First-principles data

Nb2ZrN3 [P-3m1] by MACE-MPA-0 (machine-learned potential) => atomic volume 11.2 Å^3/atom
Y3Sc4N7 [R-3m], ordered, space group R-3m, 43% unlike pairs by GGA-PBEsol => min. optical phonon freq. at Γ (imag. as negative) 81.48 cm⁻¹
GaAl2P3 [I-4m2], +2% (100) biaxial strain by GGA-PBEsol (remark: without LO-TO splitting) => maximum zone-center phonon frequency (no LO-TO splitting) 438 cm⁻¹
BP (boron monophosphide), nanosheet by GGA-PBE => IP 5.13 eV
ordered In0.25Ga0.75As [P-4m2] by PBEsol0 => calculated minimum vertical band gap 1.491 eV; vs measured: In0.25Ga0.75As (alloy, F-43m): band gap = 1.18 eV (film, strained on GaAs, optical measurement)
Ti3Hf2C2N3 [R3m], -1.2% (0001) biaxial strain by GGA-PBE => atomic volume 10.6 Å^3/atom
InNbS4 [P-6m2], +2.4% biaxial strain in the (0001) plane by PBE+D3(BJ) => atomic volume 20.1 Å^3/atom
Hg2STe [P3m1] by PET-OMat-S (machine-learned potential) => min. optical phonon freq. at Γ (imag. as negative) 19.43 cm⁻¹
cubic cesium trichlorogermanate [Pm-3m] by r²SCAN => atomic volume 29.2 Å^3/atom
antifluorite dirubidium selenide [Fm-3m], +2.4% biaxial strain in (110), no Poisson relaxation by GW (G₀W₀@PBE) => calculated band gap 3.13 eV
cubic SrTiO3 [Pm-3m], -0.8% uniaxial strain along [110] by GW (G₀W₀@PBE) => calculated minimum vertical band gap 3.635 eV; vs measured: unstrained SrTiO3 (cubic perovskite, Pm-3m): smallest direct gap = 3.75 eV
high quartz (silicon(IV) oxide), +4.5% uniaxial strain parallel to [1-100] by non-SCC DFTB (tight binding) => atomic volume 13.2 Å^3/atom; vs measured: unstrained SiO2 (P6222): volume = 13.23 Å³/atom (diffraction)
MgGd2Co6Ni3 [R3m] by PBE+U => atomic volume 14.2 Å^3/atom
Zr3N2O3 [Cmcm], 6 GPa by MACE-MPA-0 (machine-learned potential) => atomic volume 14.3 Å^3/atom
SrMn4O7 [C2/c] by PBE+U => atomic volume 15.7 Å^3/atom
CaZnAsI [Pmm2] by GGA-PBEsol => atomic volume 33.9 Å^3/atom